First-principles data

BrI₄Ta (P1̄) | r2SCAN+rVV10 | volume 37.8 Å³/atom
F₇K₂Pa (C2/c) | r2SCAN+rVV10 | volume 14.8 Å³/atom; vs experiment: volume = 15.15 Å³/atom (100 K, diffraction)
OSn (R3̄) | PBE | volume 23.0 Å³/atom; vs experiment: OSn (P4/nmm): volume = 17.46 Å³/atom (diffraction)
Ba₂Mg₄PtZn₃ (P4mm) | r2SCAN | volume 25.1 Å³/atom
GaLiMg₄O₆ (C2/m) | HSE06 | volume 9.1 Å³/atom
AsBr₂CrV (P3̄m1) | r2SCAN+rVV10 | volume 21.5 Å³/atom
F₁₀Mn₃ (P1̄) | r2SCAN+U | volume 13.3 Å³/atom
TaMnPt2Sn2 (I-42d) | PBE | volume 20.6 Å³/atom
GeLa₂Te (P6₃/mmc) | r2SCAN | volume 33.5 Å³/atom
AgCsS₃ (C2/c) | r2SCAN+rVV10 | volume 27.1 Å³/atom
PtS₂Se₂Zr (R3̄m) | r2SCAN+D4 | volume 23.2 Å³/atom
Ba2TiO4 (I4/mmm) | r2SCAN+rVV10 | volume 15.1 Å³/atom; vs experiment: Ba2TiO4 (P21/c): volume = 17.61 Å³/atom (diffraction)
SSe₃Th₂ (Pmn2₁) | r2SCAN+rVV10 | volume 24.5 Å³/atom
BaLi₂Sn (P6₃mc) | r2SCAN | volume 30.8 Å³/atom
Cl₆CoRb₂ (Fm3̄m) | r2SCAN+U+rVV10 | volume 25.1 Å³/atom
Co₃Cu₂O₈ (C2/m) | r2SCAN | volume 9.4 Å³/atom
Cl₅CrTl₃ (I4/mcm) | PBE | volume 30.8 Å³/atom
Cs₂F₆HgZn (R3̄m) | r2SCAN | volume 16.9 Å³/atom
Mg₂PoTe (I4̄2d) | r2SCAN+rVV10 | volume 34.8 Å³/atom
CsF₅Pb₂ (P3̄m1) | HSE06 | volume 21.0 Å³/atom
Li₁₄O₁₃Si₃ (C2/c) | r2SCAN | volume 9.2 Å³/atom
KHg(CN)3 (P21) | r2SCAN+rVV10 | volume 18.8 Å³/atom
In₂NiS₄ (P3̄m1) | r2SCAN | volume 23.0 Å³/atom
B₂C₄Ca (Amm2) | r2SCAN | volume 10.7 Å³/atom
COs₂Si₃ (I4̄m2) | r2SCAN | volume 12.1 Å³/atom
β-CeOPZn | r2SCAN | volume 17.9 Å³/atom
B₂NiO₆Sn (R3̄) | r2SCAN+U | volume 9.5 Å³/atom
BCMoV (Cmcm) | PBE | volume 9.9 Å³/atom
Cs3AsCl6 (R-3c) | r2SCAN+rVV10 | volume 36.5 Å³/atom
Br₆Rb₂Ta (Fm3̄m) | r2SCAN+rVV10 | volume 32.0 Å³/atom
Cl₂Pd₂SSe (Cm) | r2SCAN+rVV10 | volume 22.2 Å³/atom
CoSb₂Zr₂ (Pn3̄m) | r2SCAN | volume 21.7 Å³/atom